| Crystal | Symmetry | System | observed | Method | Theoretical smallest direct gap [eV] |
|---|---|---|---|---|---|
| Ga5AlP4As2 | Cm | -4.5% biaxial strain in the (100) plane, other dimensions held | - | PBEsol+SOC | 1.407 |
| Al2 Ga1 Sb3 | P3m1, No. 156 | +2.4% strain along [0001], no Poisson relaxation | - | GGA-PBE | 0.256 |
| LaYO3 | P3m1 | -2.25% uniaxial strain along [1-100] | - | PBE0 | 6.738 |
| Mg5 S2 Se1 Te2 | I-4m2, No. 119 | - | - | GGA-PBE | 1.919 |
| Hf1 O5 W1 | I4mm, No. 107 | at 1.5 gigapascals | - | GGA-PBE | 1.639 |
| F1 H2 La1 | P6/mmm, No. 191 | ε_[11-20] = +2%, uniaxial | - | HSE06@PBE | 3.146 |
| HfTiO4 | P-421m | - | - | r²SCAN | 2.900 |
| O2 Pb1 Sn1 | - | 2D sheet, +0.75% uniaxial strain along the shortest lattice vector | - | HSE | 3.427 |
| As2 Cd1 Si1 | I-42d, No. 122 | fixed ZnSiAs2 cell | unstrained As2 Cd1 Si1 (I-42d): band gap 1.6 eV | MS2 | 1.455 |
| Br2 I1 Na1 Sn1 | P4/mmm, No. 123 | - | - | HSE06@PBE | 0.580 |
| chalcopyrite ZnSiAs2 | - | -3% equibiaxial strain in (100), other strain components zero | unstrained ZnSiAs2 (I-42d): smallest direct gap 2.13 eV (300 K, A transition, electroreflectance) | HSE06@PBE | 1.508 |
| Cu1 O1 Sc1 Se1 | Pmm2, No. 25 | - | - | GGA-PBE | 0.344 |
| Sc2PbZrO6 | R32 | - | - | GGA-PBE | 2.375 |
| Bi1 Cl6 Li1 | R-3, No. 148 | +2% strain along [0001], no Poisson relaxation | - | r²SCAN | 1.046 |
| Mo4SSe7 | Cm | at 4 GPa | - | vdW-DF | 1.171 |
| ordered Ge0.5Si0.5O2 | F-43m, No. 216 | - | - | DFT-LDA | 3.938 |
| ScInAl2N4 | P3m1 | -3% biaxial strain in the (10-10) plane | - | HSE | 2.712 |
| trigonal Se | P3_221, No. 154 | (0001) biaxial strain, ε = +1% | unstrained Se (P3221): smallest direct gap 1.95 eV (at an unstated temperature) | HSE06@PBE | 1.208 |
| Hf1 O4 Sn1 | Cmmm, No. 65 | ε_[001] = +2.4%, uniaxial | - | optB88-vdW | 2.362 |
| Ge1 O8 Si1 Zr2 | Pmm2, No. 25 | at 2 gigapascals | - | HSE06@PBE | 3.165 |
| B1 Mg1 Na1 O3 | C2/c, No. 15 | ε_[100] = +1%, uniaxial | - | HSE06@PBE | 5.312 |
| ordered ZnS0.5Se0.5 | R3m, No. 160 | - | - | rSCAN | 2.078 |
| B4 N3 P1 | P-43m, No. 215 | - | - | PBE0 | 3.613 |
| Al5P2As3 | Imm2 | on the lattice of Ga5P2As3 | - | GGA-PBEsol | 1.290 |
| I3 K1 Sr1 | Pm-3m, No. 221 | at 1.5 gigapascals | - | GW (G₀W₀@PBE) | 5.162 |
| hawleyite (CdS) | - | - | band gap 2.4 eV (sphalerite) | HSE | 1.856 |
| In3 S1 Se2 | - | 2D sheet | - | HSE06@PBE | 2.228 |
| ordered MoSe1.5Te0.5 | P3m1, No. 156 | - | MoSe1.5Te0.5 (alloy, P63/mmc): optical gap 1.42 eV (1 layer, photoluminescence peak) | GW (G₀W₀@PBEsol) | 1.390 |
| HfSi2O6 | C2 | - | - | HSE06@PBE | 6.999 |
| Ag2TaNbO6 | R3 | on the lattice of Na2TaNbO6 | - | HSE06@PBE | 3.742 |
| ordered GeS0.5Se1.5 | C2, No. 5 | ε_[001] = -0.8%, uniaxial | - | HSE06@PBE | 2.693 |
| ordered In0.5Ga0.5N | Cm, No. 8 | - | In0.5Ga0.5N (alloy, wurtzite, P63mc): band gap 1.75 eV (film, 295 K, optical absorption) | PBE0@PBE | 2.122 |